r2SCAN meta-GGA predicts that A-site-ordered perovskite CaMn<sub>3</sub>V<sub>4</sub>O<sub>12</sub> has a net spin moment of 0.95 Bohr magnetons per atom.
r2SCAN meta-GGA predicts that AgAuF<sub>5</sub> (P-1, triclinic) has a net spin moment of 0.00 Bohr magnetons per atom.
In the lab, GdF3 (Pnma) shows a saturation moment per atom of 1.75 μB (powder, 2 K, VSM magnetometry). r2SCAN meta-GGA gives β-YF3-type gadolinium fluoride a net spin moment of 1.75 Bohr magnetons per atom.
r2SCAN+U gives BaSrBiFeO<sub>6</sub> (F-43m, cubic) a net spin moment of 0.00 Bohr magnetons per atom.
r2SCAN meta-GGA gives CaCu<sub>3</sub>Pt<sub>4</sub>O<sub>12</sub> (Im-3, cubic) a net spin moment of 0.00 Bohr magnetons per atom.
r2SCAN+rVV10 predicts that Rb<sub>2</sub>MnS<sub>2</sub> (Ibam, orthorhombic) has a net spin moment of 0.00 Bohr magnetons per atom.
r2SCAN meta-GGA gives V<sub>4</sub>SiSe<sub>8</sub> (F-43m, cubic) a net spin moment of 0.00 Bohr magnetons per atom.
r2SCAN+rVV10 gives Ce(H2PO2)3·H2O (P-1) a net spin moment of 0.05 Bohr magnetons per atom.
r2SCAN meta-GGA gives MnThSe<sub>3</sub> (Cmcm, orthorhombic) a net spin moment of 0.00 Bohr magnetons per atom.
Experimentally, CuAs2O4 (P42/mbc) has a net moment of 0.15 μB/atom (at 1.85 K, by SQUID magnetometry, on randomly oriented crystals). r2SCAN meta-GGA predicts that copper(II) metaarsenite (P4<sub>2</sub>/mbc, tetragonal) has a net spin moment of 0.14 Bohr magnetons per atom.
r2SCAN+U predicts that K<sub>2</sub>NaFeO<sub>3</sub> (Cmme, orthorhombic) has a net spin moment of 0.00 Bohr magnetons per atom.
r2SCAN+U gives Bi<sub>2</sub>FeTiO<sub>6</sub> (P1, triclinic) a net spin moment of 0.00 Bohr magnetons per atom.